RuVO4 (Cmmm), at 5 GPa by r2SCAN => calculated E_gap 0.00 eV
monoclinic Ba2BiTaO6 by HSE06 => calculated E_gap 3.46 eV [experimental value: Ba2BiTaO6 (R-3): band gap 3.2 eV (film, 40 nm, optical absorption)]
Tl2Te5 (I4/m), -0.8% biaxial strain in the (110) plane by LDA => calculated E_gap 0.00 eV
InAl2P3 (Imm2), on the lattice of InAl2As3 by HSE06@PBE => calculated E_gap 1.91 eV
ordered Zr0.25Ti0.75Si0.5Ge0.5 (Pm), -1% biaxial strain in the (001) plane by r2SCAN => calculated E_gap 0.00 eV
2H-tungsten ditelluride (P6_3/mmc) by GW (G0W0@PBE) => calculated E_gap 1.19 eV [experimental value: WTe2 (1T', 6-layer polytype): band gap 0.06 eV (quantum spin Hall monolayer on bilayer graphene/6H-SiC, scanning tunneling spectroscopy)]
ordered Sr0.5Ca0.5O (P-6m2), on the lattice of BaCaO2 by PBE => calculated E_gap 2.60 eV
ordered In0.5Al0.5Sb (P-4m2), at 4 GPa by HSE06+D3(BJ) => calculated E_gap 1.44 eV
SnWO5 (Pmc2_1) by r2SCAN+SOC => calculated E_gap 1.65 eV
cadmium metastannate (C2/m), -1.2% biaxial strain in the (001) plane by PBE => calculated E_gap 0.41 eV [experimental value: unstrained CdSnO3 (Pnma): band gap 3.0 eV (powder)]
ordered Sb2Se0.5Te2.5 (P1), +1% biaxial strain in the (100) plane by HSE06@PBE => calculated E_gap 0.41 eV
ordered Hf0.5Zr0.25Ti0.25O2 (C222), +3.6% biaxial strain in the (001) plane, other dimensions held by HSE06+D3(BJ)-ATM => calculated E_gap 4.43 eV
antimony sulfide, 2D form, -1% biaxial strain in its plane by PBE => calculated E_gap 1.42 eV
MnCu5 (P2/m), +1.5% uniaxial strain along [001] by PBE => calculated E_gap 0.00 eV
Hf3Ge2 (P4/mbm), +1.2% uniaxial strain along [110] by PBEsol => calculated E_gap 0.00 eV [experimental value: unstrained Hf3Ge2 (P4/mbm): band gap 0 eV (metallic, no gap)]
magnesium nitride chloride (R-3m), +1.5% shear strain between [11-20] and [1-100] by PBEsol => calculated E_gap 2.32 eV
ferroelectric orthorhombic zirconium dioxide, -0.8% uniaxial strain along [001] by BLYP => calculated E_gap 3.91 eV [experimental value: unstrained ZrO2 (phase not stated): band gap 5.8 eV (indirect)]
InBPSb (R3m) by PBE => calculated E_gap 0.48 eV
Ni4B3 (C2/c), +2% biaxial strain in the (001) plane, other dimensions held by LDA => calculated E_gap 0.00 eV
magnesium metagermanate (R32), +0.8% biaxial strain in the (11-20) plane by r2SCAN => calculated E_gap 3.69 eV [experimental value: unstrained MgGeO3 (Pbca): optical gap 5.68 eV (polycrystal, 295 K, diffuse reflectance)]
InGaScAlO6 (Cm) by r2SCAN => calculated E_gap 3.57 eV
PbB2GeO6 (R-3), +3% biaxial strain in the (0001) plane by HSE06@PBE => calculated E_gap 4.84 eV
zirconium trisulfide (P2_1/m), -2% biaxial strain in the (001) plane by LDA => calculated E_gap 0.67 eV [experimental value: unstrained ZrS3 (ZrSe3 type, P21/m): optical gap 2.2 eV (optical absorption)]
platinum disulfide (P-3m1), -1.6% biaxial strain in the (0001) plane by r2SCAN+D3(BJ)-ATM (remark: doubtful: it relaxed to a cell whose proportions differ from the given one's by over 8%) => calculated E_gap 1.15 eV [experimental value: unstrained PtS2 (P-3m1): band gap 0.95 eV]